At the r²SCAN level, HgAg2SiSe2Te2 (space group Cm, #8) (ordered Cm structure with 50% unlike-atom pairs) shows an atomic volume of 28.6 Å³/atom.
At the GGA-PBEsol level, Rh10SnGe5 (space group Pm) shows an atomic volume of 14.2 Å³/atom.
At the GGA-PBEsol level, Ru2PtCuCo2Si6 (space group Pm, #6) shows an atomic volume of 13.8 Å³/atom.
According to r²SCAN, BeZnHg3Te5 (space group Pm) (-2% biaxial strain in the (001) plane) has an atomic volume of 30.6 Å³/atom.
According to r²SCAN, GeSiO3 (space group Pm-3m, #221) has an atomic volume of 9.2 Å³/atom.
At the MACE-MPA-0 (machine-learned potential) level, ordered Cd0.2Hg0.2Zn0.6Te (space group R3m, #160) shows an atomic volume of 32.5 Å³/atom.
At the MACE-MPA-0+D3(BJ) (machine-learned potential) level, rhombohedral As2Te3 (uniaxial [0001] strain of +1.6%) shows an atomic volume of 26.9 Å³/atom. In the lab, unstrained As2Te3 (C2/m) shows a volume of 28.47 Å³/atom (diffraction).
According to MACE-MPA-0 (machine-learned potential), lutetium scandium germanide (Lu3ScGe4) (space group Cm, #8) (biaxially strained by +2% in the (010) plane) has an atomic volume of 21.6 Å³/atom.